First-principles data

Compound & Symmetry & Functional & Bandgap pressure coefficient α_P [meV/GPa] & Calculated band gap volume deformation potential [eV] & Calculated dE_g^dir/d ln V [eV] & Hydrostatic bulk modulus [GPa] & expt. \\
\hline
LiNbO3 & P4mm, No. 99 & DFT-r2SCAN & -18.4 & 1.93 & 0.18 & 104 & LiNbO3 (R3c): bulk modulus 115.4 GPa (single crystal, 298 K, constant E, Reuss value from measured single-crystal elastic constants) \\
CaO6V2 & C2/m, No. 12 & DFT-r2SCAN & -9.9 & 0.19 & 0.84 & 19.4 & bulk modulus 49.1 GPa (powder, high-pressure synchrotron X-ray diffraction) \\